Task: estimate the HSE12s result for a (010)-oriented monoclinic HgTl$_2$SnI$_4$ surface (space group C2/m) (7.0 Å film).
Answer: theoretical band-gap energy 2.1 eV

Task: estimate the MACE-MPA-0+D3(BJ) (machine-learned potential) result for a neutral Ga vacancy (site 5 of 5) in Ga5Al2P5As2 (space group Cm) (28-atom cell, from the pure elements).
Answer: formation energy 3.3 eV

Q: What does SevenNet-l3i5 (machine-learned potential) give for orthorhombic GdF$_3$ (space group Pnma)?
A: The ΔE$_f$ is -4.1 eV/atom.
In experiments on GdF3 (Pnma), the formation enthalpy is -1699 kJ/mol (298.15 K, calorimetry).

Q: What does r2SCAN meta-GGA give for orthorhombic HfNiSb (space group Pmma) (remark: doubtful: the average over energy may be far from the value at the Fermi level itself, and can even change the other way)?
A: The density of states within about 0.4 eV of the Fermi energy is 0.545 states/eV per atom.

Task: estimate the TM result for the (010) surface of Ge2Bi2Se5 (space group Cm) (8.6 Å film).
Answer: electron affinity χ 4.2 eV

Task: estimate the DFT (PBEsol) result for orthorhombic LaWB$_4$ (space group Cmmm).
Answer: density ρ 8.946 g cm⁻³, average distance from each atom to its closest neighbor 2.055 Å, lattice constant a 7.561 Å, unit-cell edge length b 9.692 Å, c 3.708 Å and mean La–neighbor distance (18 nearest neighbors) 2.919 Å

Q: What does DFT-LDA give for HoAuPb (space group F-43m)?
A: The magnetic moment per atom is 1.3 Bohr magnetons per atom.

Task: estimate the TASK result for a (110)-oriented cubic ZrAu$_2$Ga surface (space group Fm$\bar{3}$m) (7.0 Å film) (remark: doubtful).
Answer: density of states within about 0.2 eV of the Fermi energy 0.549 states/eV per atom